Calculated properties

Task: estimate the DFT-LDA result for scandium indium selenide (ScInSe₃) [No. 11].
Answer: calculated smallest direct gap 0.962 eV

Q: What does HSE06 hybrid DFT give for rock salt yttrium(III) nitride [No. 225] (uniaxial [001] strain of -1%)?
A: The calculated smallest direct gap is 1.496 eV, the energy relative to the unstrained cell is 1.410 meV/atom and the uniaxial stress, positive in tension is -3.162 GPa.
When unstrained YN (Fm-3m) is measured, the smallest direct gap is 1.45 eV (powder, optical absorption edge).

Task: estimate the r²SCAN+D4 result for As₂OS₂ [No. 12].
Answer: calculated smallest direct gap 1.663 eV

Task: estimate the GW (G0W0@r²SCAN) result for B₈P₆SbAs [No. 38] (uniaxial [001] strain of -2.4%).
Answer: calculated smallest direct gap 1.570 eV

Task: estimate the PBE0 result for Zn₃SeTe₂ [No. 21] (-1.5% (001) biaxial strain).
Answer: calculated smallest direct gap 2.046 eV

Task: estimate the HSE06 hybrid DFT result for lead cadmium tin sulfide (Pb₂CdSn₃S₆) [No. 12] (uniaxial [100] strain of -3%).
Answer: calculated smallest direct gap 0.629 eV

Q: What does HSE06 hybrid DFT give for scandium lead tantalum oxide (ScPb₂TaO₆) [No. 87]?
A: The calculated smallest direct gap is 3.481 eV and the energy relative to the Fm-3m structure is -13.86 meV/atom.

Q: What does DFT (PBEsol) give for Rb₄K₈SbAsBi₂ [No. 44] (pressurized to 4 GPa)?
A: The calculated smallest direct gap is 0.510 eV.

Task: estimate the HSE06 hybrid DFT result for aluminum orthoarsenate [No. 20] (cell parameters taken from GaAsO₄).
Answer: calculated smallest direct gap 6.221 eV

Task: estimate the RS-DDH result for scandium aluminum nitride (ScAl₃N₄) [No. 215].
Answer: calculated smallest direct gap 5.152 eV

Q: What does GW (G0W0@PBE) give for C₂N₂S [No. 61] (+3% (100) biaxial strain)?
A: The calculated smallest direct gap is 6.960 eV.

Q: What does PBEsol+D3(BJ) give for Pb₂Mg₆Se₄Te₃S [No. 42]?
A: The calculated smallest direct gap is 1.471 eV.